DFT results

AlSb in No. 136 by r2SCAN+rVV10 → calculated bandgap 1.04 eV [measured: AlSb (F-43m): band gap 1.62 eV (300 K)]
NbCoB₂ in No. 62 by HISS → calculated bandgap 0.00 eV
Cs2Ni3S4 in Fmmm, (110) surface, 10.1 Å film by GAM → calculated bandgap 0.00 eV
Ca2PdAu, (110) film, about 10 Å thick, with Sc for the outermost Ca by hybrid DFT (HSE06) → calculated bandgap 0.00 eV
Sc₃Zr in No. 194 by r2SCAN+D3(BJ)-ATM → calculated bandgap 0.00 eV
Ti₇Rh in No. 71 by hybrid DFT (HSE06) → calculated bandgap 0.00 eV
W3MoN4 in Pmn21, (010) surface, 11.4 Å film by DFT-PBEsol → calculated bandgap 0.00 eV
In₂AlNAs₂ in No. 156, (112̄0)-oriented surface, 7.9 Å film by SG4 → calculated bandgap 0.63 eV
BaSr₂O₃ in No. 71, (100)-oriented surface, 7.4 Å film by r2SCAN+D4 → calculated bandgap 2.19 eV
Co2GaGe2 in P-3m1, (0001) surface, 18.9 Å film by WC → calculated bandgap 0.00 eV
Sc₄Pt₂AgZn in No. 166, (112̄0)-oriented surface, 4.7 Å film by HISS → calculated bandgap 0.00 eV
Sc₃Ru₃BP₂ in No. 189, (101̄0)-oriented surface, 11.3 Å film by HSE12s → calculated bandgap 0.00 eV
InAs in No. 136 by DFT (r2SCAN) → calculated bandgap 0.21 eV [measured: InAs (cubic, F-43m): band gap 0.36 eV (300 K)]
HfS2 in Fd-3m by WC → calculated bandgap 0.55 eV [measured: HfS2 (CdI2-type layered hexagonal, P-3m1): band gap 2.01 eV (single crystal, 300 K, optical absorption)]
Ti₅Ir₆Zn in No. 71 by DFT (LDA) → calculated bandgap 0.00 eV
RuGeSi in No. 129, (100)-oriented surface, 10.2 Å film by hybrid DFT (HSE06) → calculated bandgap 0.00 eV
LiRuO₃ in No. 11, (001)-oriented surface, 14.2 Å film by r2SCAN+rVV10 → calculated bandgap 0.00 eV
CoPd₂ in No. 71, (001)-oriented surface, 8.1 Å film by DFT (r2SCAN) → calculated bandgap 0.00 eV
In₃As₂Sb in No. 36, (110)-oriented surface, 4.3 Å film by hybrid DFT (HSE06) → calculated bandgap 2.33 eV
SrYZn2Ga2 in P-3m1 by HISS → calculated bandgap 0.00 eV
Cs₂BaSn₂S₄ in No. 12, (010)-oriented surface, 8.3 Å film by DFT (LDA) → calculated bandgap 1.34 eV
V₇Ru₅ in No. 65, (010)-oriented surface, 12.6 Å film by HISS → calculated bandgap 0.00 eV
Ba₂AgCu in No. 160, (112̄0)-oriented surface, 9.2 Å film by hybrid DFT (HSE06) → calculated bandgap 0.00 eV
Y2MnSe3S in R-3m by PBEsol+DMFT → calculated bandgap 1.57 eV
SrRuGe₃ in No. 194, (112̄0)-oriented surface, 12.3 Å film by HSE12 → calculated bandgap 0.00 eV
ZrNiSi₂ in No. 63, (001)-oriented surface, 9.6 Å film by hybrid DFT (HSE06) → calculated bandgap 0.00 eV
RbHg₂InTe₄ in No. 23 by DFT-PBEsol → calculated bandgap 1.19 eV
Hf3Zr2S8Te2 in Cm by HSE06+D3 → calculated bandgap 0.53 eV
TaWMo₂ in No. 44, (010)-oriented surface, 9.0 Å film by hybrid DFT (HSE06) → calculated bandgap 0.00 eV
SrLaAsS in R3m, (11-20) surface, 6.5 Å film by GW (G₀W₀@PBEsol) → calculated bandgap 1.42 eV
Ta₂W₆NbMo in No. 38 by SOGGA → calculated bandgap 0.00 eV
V₂PdAgS₄ in No. 164 by hybrid DFT (HSE06) → calculated bandgap 0.00 eV